Relaxed structures from a DFT study of Ru on Pb's site in PbSe (Fm-3m)

They can include metastable forms and reference structures, such as a clean host or a free molecule. Learned potentials proposed many of the starting structures, and made any amorphous part.

A periodic cell (Pb26RuSe27, charge -2, atomic moments summing to 1.8 μB), relaxed in r2SCAN+rVV10 with forces of up to 0.15 eV/Å left:
54
Lattice="9.2109 0 -9.2109 0 9.2109 -9.2109 9.2109 9.2109 0" pbc="T T T"
Pb 15.515 15.496 -18.29
Ru 17.596 17.551 -17.649
Se 9.282 9.317 -15.454
Pb 18.339 15.511 -15.503
Pb 15.506 18.282 -15.511
Se 12.238 12.302 -15.432
Se 15.21 15.229 -15.284
Se 12.316 9.262 -12.377
Se 9.213 12.344 -12.397
Se 12.283 15.392 -12.357
Se 9.212 6.174 -12.326
Pb 12.33 6.206 -12.281
Se 6.144 9.227 -12.298
Pb 9.236 9.261 -12.324
Pb 12.342 12.32 -12.271
Se 15.343 12.292 -12.326
Pb 6.206 6.169 -12.215
Pb 6.243 12.31 -12.244
Se 9.319 9.31 -9.385
Se 9.312 15.374 -9.386
Se 9.239 3.16 -9.312
Pb 9.271 6.136 -9.264
Se 12.26 6.173 -9.289
Se 3.157 9.263 -9.279
Pb 6.147 9.256 -9.266
Se 15.391 9.31 -9.328
Se 6.154 12.282 -9.251
Se 12.299 12.336 -9.302
Pb 6.295 3.124 -9.175
Se 6.126 6.136 -9.221
Pb 3.127 6.241 -9.218
Pb 12.302 9.247 -9.221
Pb 3.131 12.286 -9.204
Pb 9.301 12.289 -9.222
Se 9.155 12.302 -6.252
Se 6.1 3.033 -6.189
Pb 3.118 3.089 -6.164
Pb 9.245 3.142 -6.207
Se 3.01 6.149 -6.21
Se 9.141 6.154 -6.205
Pb 12.23 6.166 -6.155
Pb 3.109 9.216 -6.21
Se 6.1 9.166 -6.151
Se 12.247 9.225 -6.208
Pb 9.263 9.27 -6.167
Pb 6.133 6.121 -6.106
Pb 6.193 12.217 -6.119
Se 3.077 3.122 -3.161
Se 9.224 9.266 -3.212
Pb 3.091 0.045 -3.055
Se 6.135 6.15 -3.096
Pb 9.251 6.249 -3.135
Pb 6.234 9.223 -3.11
Pb 0.079 3.099 -3.045

A periodic cell (Pb26RuSe27, charge -2, atomic moments summing to 2 μB), relaxed in r2SCAN+rVV10:
54
Lattice="9.2109 0 -9.2109 0 9.2109 -9.2109 9.2109 9.2109 0" pbc="T T T"
Pb 12.305 12.284 -18.387
Se 9.201 9.221 -15.288
Pb 12.251 9.218 -15.278
Se 12.255 12.298 -15.332
Se 15.333 15.348 -15.341
Pb 12.295 15.378 -15.312
Se 9.169 6.12 -12.281
Pb 6.127 6.168 -12.268
Se 6.087 9.218 -12.279
Pb 9.124 9.215 -12.344
Se 9.174 12.303 -12.279
Se 15.318 12.299 -12.27
Pb 18.396 12.278 -12.29
Se 12.246 15.357 -12.256
Pb 12.25 6.138 -12.23
Se 12.233 9.217 -12.239
Pb 15.276 9.218 -12.249
Pb 12.246 12.3 -12.232
Se 9.288 2.457 -9.281
Se 9.27 15.999 -9.298
Pb 6.298 3.01 -9.21
Se 6.143 6.131 -9.209
Se 12.256 6.131 -9.185
Pb 3.091 6.152 -9.166
Pb 9.217 6.151 -9.209
Pb 6.141 9.213 -9.228
Se 15.273 9.208 -9.211
Se 6.146 12.288 -9.212
Pb 9.22 12.26 -9.208
Se 12.255 12.306 -9.184
Pb 6.309 15.419 -9.197
Se 9.136 9.21 -9.143
Pb 12.335 9.218 -9.127
Se 3.081 9.218 -9.033
Pb 9.216 3.017 -6.28
Pb 9.228 15.419 -6.277
Pb 6.16 0.006 -6.155
Se 9.199 6.139 -6.163
Se 9.196 12.301 -6.163
Pb 3.076 3.057 -6.111
Se 6.116 3.084 -6.135
Se 3.046 6.132 -6.123
Pb 6.16 6.17 -6.129
Se 6.09 9.215 -6.102
Pb 9.228 9.217 -6.145
Se 12.268 9.214 -6.096
Pb 6.152 12.265 -6.139
Se 3.033 3.077 -3.052
Pb 6.123 3.057 -3.065
Se 6.105 6.134 -3.057
Pb 9.196 6.151 -3.07
Se 9.025 9.212 -3.088
Pb 2.877 0.009 -2.879
Ru 0.724 0.015 -0.728

A periodic cell (Pb63RuSe64), relaxed in r2SCAN+rVV10:
128
Lattice="-12.2813 0 12.2813 0 12.2813 12.2813 -12.2813 12.2813 0" pbc="T T T"
Se -12.244 12.309 2.625
Pb -6.085 3.102 3.118
Se -3.024 3.097 3.114
Pb -9.16 6.18 3.124
Se -6.097 6.17 3.115
Se -9.168 9.245 3.116
Pb -12.234 9.305 3.061
Pb -15.241 12.311 3.064
Pb -9.167 3.101 6.199
Se -6.097 3.095 6.187
Pb -12.231 6.176 6.199
Se -9.17 6.17 6.188
Pb -6.095 6.172 6.188
Se -3.026 6.17 6.186
Pb -15.308 9.246 6.187
Pb -9.161 9.241 6.19
Se -6.097 9.242 6.187
Se -12.239 9.25 6.178
Pb -18.369 12.31 6.197
Se -15.306 12.311 6.173
Se -9.182 12.311 6.174
Pb -15.301 15.379 6.186
Se -12.239 15.37 6.173
Pb -12.234 12.319 6.269
Pb -12.233 9.215 9.245
Pb -15.333 12.314 9.234
Se -12.236 12.313 9.23
Pb -9.13 12.313 9.24
Pb -12.235 15.42 9.239
Pb -12.237 3.05 9.325
Se -9.17 3.097 9.26
Pb -15.303 6.167 9.263
Se -12.24 6.158 9.272
Pb -9.168 6.166 9.264
Se -6.098 6.17 9.258
Pb -18.379 9.246 9.258
Se -15.309 9.242 9.257
Se -9.168 9.244 9.261
Pb -6.09 9.242 9.258
Se -3.027 9.243 9.257
Pb -21.501 12.312 9.324
Se -18.393 12.311 9.259
Se -6.087 12.312 9.268
Pb -18.38 15.378 9.265
Se -15.309 15.381 9.256
Se -9.169 15.38 9.259
Pb -15.303 18.458 9.262
Se -12.238 18.466 9.275
Se -12.244 2.617 12.322
Pb -15.241 3.049 12.328
Pb -18.367 6.176 12.335
Se -15.295 6.158 12.327
Pb -12.229 6.239 12.337
Se -9.186 6.156 12.329
Se -18.388 9.249 12.327
Pb -15.321 9.216 12.332
Se -12.234 9.204 12.333
Pb -9.133 9.216 12.334
Pb -21.505 9.305 12.332
Se -6.082 9.254 12.327
Ru -24.53 12.301 12.317
Se -21.939 12.309 12.321
Pb -18.296 12.319 12.33
Se -15.335 12.313 12.33
Se -9.135 12.313 12.329
Pb -6.106 12.32 12.337
Se -2.62 12.305 12.319
Pb -21.51 15.322 12.333
Se -18.393 15.37 12.326
Pb -15.327 15.42 12.331
Se -12.234 15.419 12.331
Pb -9.13 15.42 12.335
Se -6.079 15.367 12.326
Pb -18.371 18.452 12.334
Se -15.291 18.466 12.327
Pb -12.229 18.456 12.336
Se -9.188 18.468 12.328
Pb -15.247 21.576 12.33
Se -12.245 21.925 12.32
Pb -12.194 12.341 12.374
Pb -21.505 12.314 15.342
Pb -24.513 15.321 15.337
Pb -15.302 6.166 15.399
Se -12.238 6.156 15.381
Pb -18.375 9.24 15.404
Se -15.305 9.244 15.398
Pb -12.232 9.216 15.432
Se -9.169 9.243 15.397
Se -18.392 12.31 15.383
Pb -15.325 12.313 15.436
Se -12.236 12.313 15.431
Pb -9.126 12.314 15.44
Se -6.083 12.312 15.384
Se -21.451 15.378 15.396
Pb -18.38 15.384 15.397
Se -15.306 15.381 15.397
Pb -12.231 15.419 15.437
Se -9.167 15.381 15.398
Pb -21.444 18.447 15.403
Se -18.377 18.453 15.396
Pb -15.303 18.461 15.401
Se -12.236 18.468 15.377
Pb -18.369 21.525 15.405
Se -15.307 21.525 15.396
Pb -15.307 9.242 18.475
Se -12.239 9.254 18.483
Pb -18.373 12.309 18.474
Se -15.298 12.311 18.479
Pb -12.228 12.32 18.461
Se -9.182 12.312 18.483
Pb -21.45 15.384 18.467
Se -18.379 15.378 18.468
Pb -15.303 15.383 18.477
Se -12.239 15.366 18.486
Pb -24.513 18.452 18.476
Se -21.45 18.453 18.469
Pb -18.376 18.456 18.47
Se -15.306 18.452 18.468
Pb -21.442 21.525 18.478
Se -18.378 21.526 18.469
Pb -18.37 15.383 21.544
Se -15.31 15.38 21.538
Pb -21.446 18.461 21.544
Se -18.379 18.452 21.54
Se -21.451 21.524 21.54
Pb -15.258 12.313 21.59
Pb -24.518 21.576 21.6
Se -12.246 12.306 21.944

A periodic cell (Pb63RuSe64, charge +2, atomic moments summing to 1.7 μB), relaxed in r2SCAN+rVV10:
128
Lattice="-12.2813 0 12.2813 0 12.2813 12.2813 -12.2813 12.2813 0" pbc="T T T"
Ru -0.001 0.002 0.005
Pb -6.139 6.142 0.003
Se -12.281 12.281 2.603
Pb -15.32 12.282 3.043
Pb -9.242 12.28 3.04
Pb -6.134 3.073 3.083
Se -3.063 3.067 3.066
Pb -9.201 6.149 3.082
Se -6.14 6.14 3.067
Pb -3.078 6.132 3.083
Pb -12.279 9.249 3.052
Se -9.218 9.214 3.067
Pb -6.144 9.207 3.084
Pb -12.282 15.312 3.05
Pb -9.2 3.073 6.149
Se -6.14 3.064 6.142
Pb -3.081 3.073 6.138
Pb -12.28 6.142 6.144
Se -9.215 6.14 6.143
Pb -6.14 6.139 6.143
Se -3.064 6.14 6.143
Se -12.281 9.226 6.112
Pb -9.2 9.207 6.139
Se -6.139 9.215 6.143
Pb -18.421 12.281 6.144
Se -15.336 12.282 6.129
Se -9.228 12.281 6.13
Pb -6.14 12.281 6.143
Se -12.282 15.336 6.11
Pb -12.28 18.423 6.143
Pb -3.078 9.207 6.151
Pb -12.281 12.281 6.222
Se -9.218 3.067 9.221
Pb -6.146 3.073 9.202
Se -12.28 6.112 9.229
Pb -9.201 6.132 9.205
Se -6.14 6.14 9.218
Pb -3.078 6.149 9.205
Se -15.343 9.213 9.22
Pb -12.279 9.179 9.178
Se -9.216 9.211 9.221
Pb -6.133 9.207 9.205
Se -3.061 9.215 9.223
Pb -21.519 12.28 9.241
Se -18.434 12.281 9.228
Pb -15.388 12.281 9.177
Se -12.282 12.282 9.185
Pb -9.173 12.281 9.177
Se -6.127 12.281 9.231
Pb -3.037 12.281 9.246
Se -15.345 15.35 9.219
Pb -12.281 15.388 9.175
Se -9.216 15.351 9.219
Se -12.28 18.45 9.23
Se -12.28 2.555 12.282
Se -15.334 6.111 12.284
Se -9.225 6.112 12.283
Pb -12.279 6.229 12.283
Pb -21.51 9.248 12.284
Se -18.451 9.227 12.283
Pb -15.388 9.178 12.284
Se -12.28 9.18 12.285
Pb -9.171 9.178 12.285
Se -6.108 9.226 12.285
Pb -3.046 9.25 12.286
Se -21.961 12.28 12.28
Pb -18.344 12.282 12.283
Se -15.379 12.281 12.284
Pb -12.28 12.287 12.288
Se -9.181 12.283 12.286
Pb -6.216 12.282 12.284
Se -2.601 12.281 12.284
Pb -21.512 15.313 12.283
Se -18.454 15.336 12.282
Se -6.108 15.336 12.285
Pb -3.048 15.314 12.285
Pb -15.389 15.388 12.283
Se -12.28 15.386 12.284
Pb -9.172 15.388 12.284
Pb -12.28 18.343 12.285
Pb -18.421 18.423 12.284
Se -15.334 18.452 12.284
Se -9.226 18.452 12.283
Se -12.277 22.004 12.281
Se -12.28 6.111 15.338
Se -15.343 9.212 15.349
Se -9.214 9.212 15.349
Se -18.434 12.281 15.336
Se -6.125 12.282 15.339
Se -21.499 15.348 15.345
Se -15.344 15.351 15.347
Se -9.216 15.35 15.348
Se -18.421 18.423 15.349
Se -12.28 18.452 15.338
Se -15.342 21.495 15.348
Pb -12.278 9.177 15.394
Pb -15.388 12.282 15.393
Se -12.279 12.282 15.383
Pb -9.171 12.281 15.393
Pb -18.426 15.355 15.363
Pb -12.28 15.387 15.393
Pb -21.482 18.413 15.362
Pb -15.359 18.431 15.364
Pb -18.413 21.489 15.365
Se -15.332 12.282 18.438
Pb -12.28 12.283 18.351
Se -9.225 12.281 18.438
Se -18.421 15.347 18.424
Pb -21.481 15.355 18.418
Pb -15.36 15.356 18.43
Se -21.496 18.422 18.423
Pb -18.42 18.423 18.424
Se -15.345 18.422 18.424
Pb -21.479 21.489 18.431
Se -18.42 21.498 18.424
Pb -15.359 21.489 18.42
Se -12.278 9.227 18.456
Se -12.28 15.336 18.456
Pb -12.278 9.248 21.516
Se -15.342 15.349 21.502
Pb -12.28 15.314 21.515
Pb -18.415 15.356 21.484
Pb -21.48 18.43 21.485
Se -18.42 18.422 21.5
Pb -15.358 18.414 21.486
Se -21.497 21.496 21.502
Pb -18.424 21.49 21.485
Se -12.277 12.279 21.964

A periodic cell (Pb63RuSe64, charge +1, atomic moments summing to 0.9 μB), relaxed in r2SCAN+rVV10:
128
Lattice="-12.2813 0 12.2813 0 12.2813 12.2813 -12.2813 12.2813 0" pbc="T T T"
Se -12.253 12.306 2.645
Pb -6.091 3.09 3.121
Se -3.029 3.087 3.107
Pb -9.165 6.171 3.123
Se -6.096 6.16 3.109
Se -9.173 9.236 3.11
Pb -12.238 9.285 3.082
Pb -15.263 12.303 3.079
Pb -9.165 3.091 6.192
Se -6.1 3.081 6.183
Pb -12.239 6.17 6.192
Se -9.175 6.161 6.187
Pb -6.096 6.159 6.187
Se -3.022 6.16 6.183
Pb -15.31 9.232 6.183
Se -12.24 9.244 6.175
Pb -9.166 9.233 6.183
Se -6.1 9.236 6.184
Pb -18.376 12.301 6.189
Se -15.303 12.301 6.165
Se -9.186 12.302 6.169
Pb -15.31 15.372 6.18
Se -12.24 15.36 6.17
Pb -12.239 12.307 6.267
Pb -12.239 9.207 9.229
Pb -6.095 9.23 9.25
Pb -15.341 12.303 9.219
Se -12.243 12.305 9.229
Pb -9.137 12.303 9.221
Pb -12.239 15.412 9.228
Pb -15.311 18.448 9.249
Pb -12.24 3.048 9.296
Se -9.175 3.088 9.258
Pb -15.309 6.156 9.252
Se -12.241 6.155 9.272
Pb -9.169 6.155 9.255
Se -6.101 6.159 9.261
Pb -18.384 9.233 9.252
Se -15.309 9.235 9.26
Se -9.174 9.234 9.26
Se -3.031 9.234 9.256
Pb -21.494 12.299 9.294
Se -18.396 12.3 9.261
Se -6.095 12.3 9.263
Pb -18.388 15.37 9.251
Se -15.311 15.369 9.258
Se -9.174 15.371 9.259
Se -12.241 18.455 9.271
Se -12.246 2.595 12.33
Pb -15.27 3.053 12.328
Se -15.294 6.138 12.324
Se -9.187 6.134 12.325
Pb -18.373 6.168 12.327
Pb -12.236 6.257 12.331
Se -18.402 9.242 12.324
Pb -15.335 9.204 12.326
Se -12.243 9.205 12.324
Pb -9.137 9.203 12.328
Se -6.082 9.242 12.324
Pb -21.487 9.274 12.324
Ru -24.524 12.299 12.312
Se -21.941 12.297 12.314
Pb -18.297 12.305 12.326
Se -15.338 12.302 12.321
Pb -12.225 12.334 12.348
Se -9.143 12.306 12.325
Pb -6.163 12.307 12.33
Se -2.567 12.297 12.326
Pb -21.491 15.332 12.328
Se -18.408 15.36 12.324
Pb -15.334 15.414 12.327
Se -12.241 15.411 12.324
Pb -9.138 15.418 12.33
Se -6.078 15.36 12.325
Pb -18.382 18.445 12.327
Pb -12.236 18.41 12.332
Se -15.295 18.467 12.324
Se -9.187 18.471 12.326
Pb -15.272 21.554 12.325
Se -12.244 21.958 12.319
Pb -15.305 6.154 15.401
Se -12.24 6.152 15.377
Pb -18.385 9.233 15.402
Se -15.309 9.233 15.388
Pb -12.236 9.207 15.429
Se -9.168 9.234 15.393
Pb -21.498 12.306 15.356
Se -18.393 12.301 15.378
Pb -15.338 12.305 15.431
Se -12.24 12.307 15.42
Pb -9.13 12.306 15.438
Se -6.085 12.303 15.383
Pb -24.519 15.329 15.361
Se -21.452 15.369 15.39
Pb -18.383 15.371 15.401
Se -15.309 15.371 15.388
Pb -12.236 15.416 15.428
Se -9.17 15.372 15.391
Pb -21.449 18.437 15.4
Se -18.379 18.442 15.39
Pb -15.306 18.451 15.404
Se -12.239 18.46 15.378
Pb -18.37 21.516 15.403
Se -15.307 21.516 15.39
Pb -12.235 12.309 18.422
Pb -15.313 9.228 18.469
Se -12.241 9.244 18.475
Pb -18.383 12.301 18.464
Se -15.301 12.301 18.473
Se -9.182 12.302 18.482
Pb -21.447 15.372 18.463
Se -18.381 15.364 18.465
Pb -15.312 15.376 18.47
Se -12.241 15.36 18.476
Pb -24.52 18.445 18.465
Se -21.456 18.442 18.467
Pb -18.377 18.443 18.469
Se -15.304 18.442 18.465
Pb -21.445 21.514 18.473
Se -18.381 21.519 18.465
Pb -18.374 15.374 21.531
Se -15.311 15.369 21.536
Se -18.381 18.442 21.542
Pb -21.447 18.45 21.534
Se -21.454 21.515 21.539
Pb -15.268 12.3 21.572
Pb -24.52 21.559 21.569
Se -12.242 12.294 21.945

A periodic cell (Pb63RuSe64, charge +3, atomic moments summing to 2.5 μB), relaxed in r2SCAN+rVV10:
128
Lattice="-12.2813 0 12.2813 0 12.2813 12.2813 -12.2813 12.2813 0" pbc="T T T"
Ru 0.002 0 0
Pb -3.047 3.053 0.004
Pb -9.227 9.233 0.006
Se -12.277 12.285 2.573
Pb -6.13 3.084 3.086
Se -3.059 3.064 3.066
Pb -9.196 6.149 3.086
Se -6.137 6.142 3.069
Pb -3.077 6.137 3.087
Pb -12.275 9.234 3.055
Se -9.215 9.22 3.067
Pb -6.141 9.203 3.088
Pb -15.327 12.284 3.054
Pb -9.229 12.282 3.053
Pb -12.279 15.333 3.053
Se -6.138 3.068 6.144
Pb -3.079 3.085 6.137
Pb -12.276 6.144 6.146
Se -9.212 6.142 6.145
Pb -6.136 6.143 6.146
Se -3.06 6.143 6.146
Se -12.277 9.228 6.113
Pb -9.195 9.203 6.141
Se -6.135 9.217 6.146
Pb -18.417 12.283 6.145
Se -15.335 12.284 6.111
Se -9.225 12.283 6.111
Pb -6.137 12.283 6.145
Se -12.28 15.338 6.111
Pb -12.276 18.424 6.145
Pb -9.197 3.084 6.152
Pb -3.075 9.203 6.154
Pb -12.279 12.283 6.229
Pb -12.279 3.052 9.236
Se -9.216 3.064 9.223
Pb -6.145 3.085 9.203
Se -12.277 6.109 9.232
Pb -9.196 6.137 9.206
Se -6.136 6.143 9.22
Pb -3.077 6.151 9.206
Se -15.34 9.22 9.223
Pb -12.276 9.176 9.18
Se -9.212 9.219 9.223
Pb -6.127 9.203 9.207
Se -3.056 9.221 9.226
Pb -21.51 12.282 9.237
Se -18.452 12.283 9.228
Pb -15.39 12.285 9.173
Se -12.277 12.285 9.188
Pb -9.168 12.284 9.177
Se -6.103 12.283 9.233
Pb -3.043 12.284 9.239
Se -15.342 15.348 9.221
Se -9.213 15.349 9.22
Pb -12.278 15.396 9.174
Se -12.276 18.458 9.233
Pb -12.275 21.517 9.24
Se -12.278 2.57 12.288
Pb -18.417 6.144 12.286
Se -15.33 6.109 12.286
Se -9.223 6.109 12.285
Pb -12.276 6.229 12.286
Se -18.45 9.229 12.285
Pb -15.386 9.174 12.287
Se -12.278 9.183 12.288
Pb -9.167 9.175 12.289
Se -6.103 9.227 12.288
Se -21.987 12.284 12.287
Pb -18.335 12.284 12.284
Se -15.376 12.282 12.286
Pb -12.276 12.287 12.288
Se -9.178 12.285 12.285
Pb -6.219 12.284 12.287
Se -2.571 12.285 12.289
Pb -21.511 15.332 12.285
Se -18.452 15.339 12.283
Se -6.105 15.338 12.286
Pb -15.387 15.394 12.284
Se -12.277 15.387 12.283
Pb -9.168 15.395 12.285
Pb -12.278 18.343 12.287
Pb -18.418 18.425 12.286
Se -15.331 18.458 12.286
Se -9.224 18.458 12.285
Pb -15.323 21.517 12.287
Se -12.275 21.99 12.289
Se -12.278 6.11 15.339
Se -18.452 12.283 15.338
Se -6.104 12.283 15.343
Se -21.499 15.345 15.345
Se -15.342 15.349 15.349
Se -9.214 15.347 15.349
Se -12.277 18.457 15.34
Se -15.338 21.503 15.348
Se -15.34 9.218 15.352
Pb -12.275 9.172 15.398
Se -9.212 9.219 15.351
Pb -15.386 12.283 15.395
Se -12.278 12.283 15.386
Pb -9.165 12.283 15.398
Pb -18.426 15.364 15.365
Pb -12.277 15.393 15.393
Pb -21.477 18.416 15.367
Se -18.418 18.424 15.351
Pb -15.357 18.43 15.367
Pb -18.408 21.483 15.369
Pb -12.276 12.285 18.346
Se -18.419 15.35 18.425
Pb -21.479 15.364 18.418
Pb -15.358 15.364 18.433
Se -21.493 18.423 18.426
Pb -18.417 18.425 18.427
Se -15.342 18.424 18.427
Pb -21.474 21.482 18.436
Se -18.417 21.5 18.427
Pb -15.357 21.483 18.421
Se -12.275 9.228 18.46
Se -15.33 12.283 18.46
Se -9.22 12.282 18.459
Se -12.277 15.339 18.458
Se -15.339 15.347 21.505
Pb -18.412 15.365 21.485
Pb -21.476 18.43 21.486
Se -18.417 18.424 21.503
Pb -15.357 18.418 21.486
Se -21.495 21.503 21.505
Pb -18.423 21.483 21.486
Se -12.276 12.284 21.989

A periodic cell (Pb26RuSe27, charge +3, net moment 3 μB), relaxed in HSE06:
54
Lattice="9.2109 0 -9.2109 0 9.2109 -9.2109 9.2109 9.2109 0" pbc="T T T"
Pb 15.383 15.382 -18.416
Se 9.204 9.202 -15.856
Pb 9.224 6.162 -15.352
Pb 9.21 12.247 -15.383
Se 12.286 12.271 -15.354
Se 15.384 15.369 -15.399
Pb 15.343 12.307 -15.344
Pb 12.312 15.333 -15.329
Se 9.188 6.15 -12.263
Pb 3.095 9.211 -12.302
Se 6.148 9.202 -12.281
Pb 9.238 9.218 -12.289
Se 12.262 9.21 -12.272
Se 9.195 12.261 -12.261
Pb 12.297 12.308 -12.299
Se 15.353 12.257 -12.288
Pb 15.346 15.331 -12.293
Pb 9.226 15.384 -12.256
Se 12.24 15.37 -12.256
Se 9.207 2.517 -9.224
Se 6.167 6.149 -9.24
Pb 3.076 6.16 -9.207
Pb 9.226 6.215 -9.201
Se 12.249 6.156 -9.204
Se 2.572 9.202 -9.229
Pb 6.139 9.217 -9.191
Se 9.214 9.22 -9.215
Pb 12.292 9.213 -9.233
Se 15.849 9.207 -9.214
Pb 9.211 12.24 -9.217
Se 6.168 12.263 -9.233
Se 12.256 12.27 -9.197
Pb 15.365 12.265 -9.218
Se 9.212 15.901 -9.218
Se 6.179 3.049 -6.182
Se 3.066 6.159 -6.152
Se 9.223 6.157 -6.179
Pb 3.054 9.209 -6.165
Se 6.156 9.21 -6.165
Se 12.274 9.218 -6.156
Se 9.231 12.27 -6.172
Pb 6.127 0 -6.125
Pb 3.09 3.093 -6.129
Pb 6.138 6.115 -6.128
Pb 9.193 9.214 -6.133
Pb 6.123 3.091 -3.095
Pb 3.091 6.116 -3.081
Se 6.134 6.147 -3.086
Pb 6.161 9.212 -3.055
Pb 9.214 12.265 -3.064
Se 3.035 3.048 -3.04
Se 9.216 9.208 -2.579
Pb 3.048 3.04 -0.01
Ru 9.21 9.214 -0.005

A periodic cell (Pb26RuSe27, charge +2, net moment 2 μB), relaxed in HSE06:
54
Lattice="9.2109 0 -9.2109 0 9.2109 -9.2109 9.2109 9.2109 0" pbc="T T T"
Se 9.199 9.211 -15.861
Se 12.289 12.267 -15.354
Se 15.376 15.369 -15.39
Pb 6.131 9.211 -15.336
Pb 15.346 12.303 -15.345
Pb 12.297 15.331 -15.344
Se 9.192 6.163 -12.259
Se 6.141 9.204 -12.285
Pb 9.237 9.217 -12.28
Se 12.263 9.209 -12.272
Se 9.199 12.248 -12.25
Pb 12.29 12.3 -12.297
Se 15.348 12.255 -12.287
Pb 15.354 15.327 -12.287
Se 12.25 15.367 -12.266
Pb 9.217 3.058 -12.248
Pb 9.224 15.371 -12.241
Se 9.209 2.536 -9.212
Pb 6.177 3.059 -9.21
Pb 12.244 3.053 -9.224
Se 6.168 6.158 -9.235
Pb 9.225 6.211 -9.204
Se 12.247 6.164 -9.208
Se 2.578 9.209 -9.227
Pb 6.144 9.216 -9.193
Se 9.212 9.224 -9.212
Pb 12.281 9.213 -9.235
Se 15.855 9.209 -9.204
Se 6.175 12.252 -9.229
Pb 9.211 12.27 -9.22
Se 12.252 12.26 -9.201
Pb 6.185 15.371 -9.203
Pb 12.259 15.369 -9.216
Se 9.207 15.856 -9.218
Se 6.173 3.049 -6.174
Pb 9.209 3.055 -6.184
Se 9.223 6.171 -6.186
Pb 3.053 9.212 -6.162
Se 6.162 9.21 -6.168
Se 12.28 9.215 -6.154
Se 9.229 12.253 -6.181
Pb 9.216 15.367 -6.169
Pb 3.082 3.096 -6.137
Pb 6.143 6.12 -6.131
Se 3.072 6.162 -6.149
Pb 9.197 9.212 -6.133
Pb 6.136 3.091 -3.084
Pb 3.084 6.122 -3.078
Se 6.13 6.151 -3.085
Pb 6.165 9.21 -3.054
Pb 12.296 9.21 -3.088
Se 3.046 3.05 -3.047
Se 9.218 9.207 -2.595
Ru 9.215 9.202 -0.015

A periodic cell (Pb26RuSe27), relaxed in HSE06:
54
Lattice="9.2109 0 -9.2109 0 9.2109 -9.2109 9.2109 9.2109 0" pbc="T T T"
Pb 12.273 12.248 -18.36
Se 9.194 9.192 -15.889
Pb 9.283 12.247 -15.371
Se 12.238 12.269 -15.4
Se 15.316 15.342 -15.43
Pb 9.282 6.215 -15.321
Pb 6.262 9.218 -15.348
Pb 12.346 15.368 -15.297
Se 15.287 12.243 -12.35
Se 9.146 6.138 -12.31
Se 6.077 9.186 -12.346
Se 12.183 9.189 -12.311
Se 9.151 12.224 -12.318
Se 12.206 15.342 -12.321
Pb 12.325 6.146 -12.227
Pb 6.199 6.154 -12.232
Pb 3.086 9.219 -12.17
Pb 9.256 9.238 -12.199
Pb 6.197 12.277 -12.236
Pb 12.327 12.291 -12.224
Pb 9.255 15.389 -12.186
Pb 9.255 3.054 -12.137
Se 9.169 2.505 -9.259
Se 6.118 6.138 -9.28
Se 12.201 6.152 -9.258
Se 15.675 9.178 -9.284
Se 6.11 12.221 -9.276
Se 12.195 12.253 -9.253
Se 9.156 15.731 -9.271
Pb 6.293 3.051 -9.177
Se 2.541 9.191 -9.234
Pb 6.235 9.235 -9.178
Se 9.217 9.247 -9.214
Pb 12.431 9.236 -9.177
Pb 6.243 15.388 -9.176
Pb 3.108 6.214 -9.15
Pb 9.283 6.322 -9.145
Pb 9.286 12.508 -9.143
Se 6.106 3.029 -6.22
Se 3.021 6.129 -6.194
Se 9.168 6.154 -6.224
Se 6.117 9.189 -6.242
Se 12.216 9.2 -6.211
Se 9.174 12.256 -6.23
Pb 3.132 3.072 -6.09
Pb 6.204 6.145 -6.106
Pb 3.085 9.22 -6.138
Pb 6.208 12.29 -6.105
Pb 9.255 9.237 -5.997
Se 2.996 3.03 -3.11
Se 6.073 6.122 -3.142
Pb 6.202 9.213 -3.019
Se 9.141 9.18 -2.756
Ru 9.18 9.179 -0.037

A periodic cell (Pb26RuSe27, charge -2, net moment 2 μB), relaxed in HSE06:
54
Lattice="9.2109 0 -9.2109 0 9.2109 -9.2109 9.2109 9.2109 0" pbc="T T T"
Pb 12.129 12.114 -18.269
Ru 10.016 10.148 -17.616
Pb 12.178 9.322 -15.455
Pb 9.368 12.113 -15.505
Se 9.163 9.136 -15.406
Se 15.309 15.36 -15.387
Se 12.351 12.387 -15.281
Pb 12.325 15.408 -15.309
Se 9.173 6.111 -12.352
Se 6.105 9.198 -12.312
Se 12.268 9.223 -12.302
Se 9.197 12.272 -12.277
Se 15.329 12.274 -12.3
Se 12.243 15.361 -12.321
Pb 6.206 6.138 -12.219
Pb 12.316 6.157 -12.21
Pb 9.227 9.22 -12.241
Pb 6.197 12.265 -12.229
Pb 12.309 12.268 -12.218
Pb 9.267 15.36 -12.206
Se 9.084 3.087 -9.337
Se 3.017 9.139 -9.257
Se 9.139 9.156 -9.282
Se 9.154 15.271 -9.266
Pb 3.047 6.102 -9.15
Se 6.069 6.112 -9.246
Se 12.218 6.144 -9.246
Pb 9.258 6.182 -9.165
Pb 6.182 9.218 -9.197
Pb 12.319 9.182 -9.211
Se 15.25 9.179 -9.236
Pb 15.329 12.218 -9.162
Se 6.145 12.271 -9.223
Pb 9.19 12.336 -9.233
Se 12.259 12.293 -9.228
Pb 6.216 15.358 -9.156
Se 6.112 3.077 -6.162
Pb 0.063 6.1 -6.16
Se 9.174 6.142 -6.203
Se 3.023 6.163 -6.186
Se 6.118 9.221 -6.151
Pb 15.348 9.229 -6.174
Se 9.193 12.292 -6.162
Pb 3.115 3.089 -6.098
Pb 6.213 6.154 -6.107
Pb 9.212 9.182 -6.104
Se 12.272 9.243 -6.148
Pb 6.206 12.267 -6.115
Se 9.182 9.179 -3.17
Se 3.047 3.079 -3.097
Se 6.099 6.134 -3.108
Pb 12.25 9.231 -3.076
Pb 9.262 12.222 -3.094
Pb 6.202 9.216 -3.013
